First-principles data

DFT (r2SCAN) predicts that B3Al3P2Sb4 (P3m1) has a lowest Γ-point phonon frequency excluding acoustic modes (imaginary reported as negative) of -34.02 1/cm.
DFT (r2SCAN) gives monoclinic In5P4Sb (Cm, monoclinic) an average electron effective mass of 0.05 m0.
DFT (r2SCAN) predicts that orthorhombic Hf3TiN4 (Pmm2, orthorhombic) has a unit-cell parameter a of 3.099 angstrom, a length of lattice vector b of 5.363 angstrom, a unit-cell edge length c of 5.359 angstrom, a ρ of 11.92 g/cm3 and an average nearest-neighbour interatomic distance of 2.222 angstrom.
DFT (r2SCAN) gives cubic LiScPtSn (F-43m, cubic) an orientationally averaged effective hole mass (harmonic average) of 0.319 m0.
optPBE-vdW gives hexagonal Y3ZnIn2Al3 (P-62m, hexagonal) a formation enthalpy of -0.45 eV/atom.
DFT (r2SCAN) gives monoclinic BaAl2O4 (C2, monoclinic) a computed energy band gap of 4.54 eV. Measurements on BaAl2O4 (P63) find a band gap of 5.8 eV (approximate).
PET-OMat-S (machine-learned potential) gives cubic K2NaAs (F-43m, cubic) (remark: without LO-TO splitting) a highest Γ-point phonon frequency of 136 1/cm.
r2SCANh gives trigonal TlPbGaCl6 (P3, trigonal) a computed energy band gap of 4.36 eV.
DFT (r2SCAN) gives monoclinic Na2TiCrTe4 (P2/m, monoclinic) (remark: doubtful) an electronic DOS in a window of about ±0.2 eV centered on the Fermi energy of 0.226 states/eV per atom.
TM gives hexagonal BaNi3Li2 (P6/mmm, hexagonal) (at the lattice parameters of BaNi3Zn2) an electronic DOS in a window of about ±0.2 eV centered on the Fermi energy of 0.427 states/eV per atom and a highest spin magnetic moment among all atomic sites of 0.000 μB.
DFT-PBEsol predicts that rhombohedral Sc3In3GaN7 (R3m, rhombohedral) ((0001)-plane biaxial strain: -1%) has a lowest Γ-point phonon frequency excluding acoustic modes (imaginary reported as negative) of 66.70 1/cm.
TM gives monoclinic Rb2TiF4Cl2 (C2/m, monoclinic) a formation enthalpy of -2.86 eV/atom.
DFT-PBEsol gives chalcopyrite-type CuPN2 an average electron effective mass of 0.42 m0.
DFT-PBEsol predicts that rhombohedral KSbTe2 (R-3m, rhombohedral) (remark: doubtful) has an average high-frequency dielectric constant of 13.56 and a direction-averaged n(0) of 3.682.
evGW0@r2SCAN predicts that W2Se3Te (P3m1) (+1.5% biaxial strain in the (0001) plane) has a computed lowest direct bandgap of 1.373 eV.
DFT (LDA) gives tetragonal Al3P2As (I-4m2, tetragonal) ((001)-plane biaxial strain: +1%) a V/N of 21.0 A^3/atom.
PET-OMAD-S (machine-learned potential) predicts that monoclinic In2AgZn (Pm, monoclinic) has a lowest Γ-point phonon frequency excluding acoustic modes (imaginary reported as negative) of 60.06 1/cm.
DFT-PBEsol gives tetragonal NaAuAl2Se4 (I-4, tetragonal) (remark: doubtful) an average high-frequency dielectric constant of 7.080 and a direction-averaged n(0) of 2.661.
AM05 predicts that tetragonal Mg2CdZnO4 (I-42m, tetragonal) has a formation enthalpy of -1.88 eV/atom.
BEEF-vdW predicts that orthorhombic GaAl3Sb3As (Pmm2, orthorhombic) ((100)-plane biaxial strain: +1.5%) has a V/N of 29.5 A^3/atom.
optB88-vdW gives hexagonal HfSe2 (P63mc, hexagonal) a computed lowest direct bandgap of 1.399 eV. When HfSe2 (1T, P-3m1) is measured, the smallest direct gap is 2.02 eV (reflectivity).
DFT-PBEsol gives rhombohedral GdGaO3 (R-3c, rhombohedral) a formation enthalpy of -2.73 eV/atom.
DFT (r2SCAN) gives In4RhCu (I422) a bulk modulus K of 88 GPa.
DFT (r2SCAN) gives L12 Pt3Pb a V/N of 17.1 A^3/atom. When Pt3Pb (Pm-3m) is measured, the volume is 16.71 Å³/atom (diffraction).